## HfSSe [P3m1]
PBE+D3(BJ) results
mean atomic volume: 23 Å3/atom

## CuMgO₂ [I4₁/amd]
DFT (r2SCAN) results
mean density of states in a window of roughly ±0.2 eV centred on EF: 0.333 states/eV per atom
structural energy difference relative to the P21/m form: -27.43 meV/atom

## MoN₃TiV [P3m1]
LAK results
mean density of states in a window of roughly ±0.2 eV centred on EF: 0.471 states/eV per atom

## HfO₄Zr [P4/mmm]
DFT-LDA results
computed electronic band gap: 3.1 eV

## Ag₅Ba [P6/mmm]
MACE-MPA-0 (machine-learned potential) results
remark: without LO-TO splitting
highest optical phonon frequency at Γ: 140 1/cm

## Pb₄S₃Se [R3̄m], (0001) biaxial strain, ε = -3%
hybrid DFT (HSE06) results
remark: doubtful: it includes the strain energy of another functional's geometry
E_strain: 23.34 meV/atom

## Bi₂CoPd₃Sn₂ [Cmc2₁]
DFT (PBE) results
ΔHf: -0.2 eV per atom

## Cs2CoSe2 [Ibam], -1.6% biaxial strain in the (100) plane
DFT (PBEsol) results
remark: not the ground state
longest Co–neighbour distance in the first coordination sphere: 2.397 Å
out-of-plane strain normal to (100): 1.776 %

## Al₄As₃P [Cc]
DFT (PBE) results
ΔHf: -0.5 eV per atom

## Ge₆HoMn₆ [P6/mmm]
DFT (PBE) results
unit-cell parameter a: 5.182 Å
lattice parameter c: 8.121 Å
experiment: a = 5.23, c = 8.155 Å

## AlB₇N₈ [Fmm2]
rev-vdW-DF2 results
conduction-band effective mass: 0.91 m_e

## Pb4C3Ge [P-4m2]
DFT-LDA results
mean atomic volume: 20 Å3/atom

## C₃CrEu [Pmma]
PBE+U results
ΔHf: 0.2 eV per atom

## MgO₂Sn [P2₁/m], uniaxial [010] strain of -0.5%
MACE-MPA-0 (machine-learned potential) results
mean atomic volume: 17 Å3/atom

## AlNO4 [P63mc]
HSE03 results
computed Eg (direct): 6.088 eV

## CdZnIn4O8 [F-43m], +2% biaxial strain in the (110) plane
DFT (PBEsol) results
mean atomic volume: 14 Å3/atom

## GaInSb₂ [P3m1]
DFT (r2SCAN) results
remark: doubtful: it includes the strain energy of another functional's geometry
ΔHf: -0.2 eV per atom

## CHf₄N₄Zr [R3m]
DFT (PBE) results
remark: doubtful: it includes the strain energy of another functional's geometry
ΔHf: -1.6 eV per atom

## GaLuO3 [R3]
DFT (PBEsol) results
remark: doubtful
ΔHf: -2.6 eV per atom

## K2WO4 [C2/m]
DFT (PBEsol) results
shortest O–neighbor distance in the first coordination shell: 1.792 Å
longest O–neighbour distance in the first coordination sphere: 1.795 Å

## Al4As3Sb [Cm], +3% biaxial strain in the (010) plane
SevenNet-0+D3(BJ) (machine-learned potential) results
E_strain: 15.52 meV/atom
average in-plane normal stress (+ tensile, − compressive): 3.374 GPa

## Hf₃O₈Zr [P4̄2m], uniaxial [001] strain of -3%
DFT (r2SCAN) results
lattice parameter c: 5.053 Å

## AlGaInN₃ [P3m1]
DFT (PBEsol) results
mean atomic volume: 12 Å3/atom

## berlinite-type gallium phosphate, (0001) biaxial strain, ε = +1%
DFT (PBE) results
conduction-band effective mass: 0.52 m_e

## B2 nickel monoaluminide [Pm3̄m]
DFT (PBEsol) results
unit-cell parameter a: 2.863 Å
density: 6.065 g/cm3
mean NN distance: 2.479 Å
shortest Ni–neighbor distance in the first coordination shell: 2.479 Å
longest Ni–neighbour distance in the first coordination sphere: 2.479 Å
experiment: a = 2.88 Å (B2, kappa-iii precipitate in cast nickel-aluminium bronze), density = 5.9 g/cm³ (B2, approximate)

## simple cubic bismuth, initial space group P21/m
DFT (PBE) results
mean density of states in a window of roughly ±0.4 eV centred on EF: 0.638 states/eV per atom
structural energy difference relative to the Pm3̄m form: -0.97 meV/atom

## C₂Nb₃ [P6₃/mmc]
DFT-LDA results
mean density of states in a window of roughly ±0.2 eV centred on EF: 0.695 states/eV per atom

## α-iron, uniaxial [001] strain of -3.6%
DFT (PBEsol) results
net magnetic moment μ: 2.1 Bohr magnetons per atom
experiment: unstrained Fe (Im-3m): saturation moment per atom = 2.18 μB (mean moment per iron atom)

## GeS₄Sb₂ [R3̄m]
DFT-LDA results
mean density of states in a window of roughly ±0.2 eV centred on EF: 0.404 states/eV per atom

## Ge₂HfO₈Zr [I4̄], (001) biaxial strain, ε = -0.75%
DFT (PBE) results
out-of-plane strain normal to (001): 0.658 %

## InKP₂S₇ [C2], (010) biaxial strain, ε = -1.5%
HSE06@PBE results
computed Eg (direct): 3.166 eV

## Ge3SiO8 [Imm2]
SevenNet-0 (machine-learned potential) results
ΔHf: -1.9 eV per atom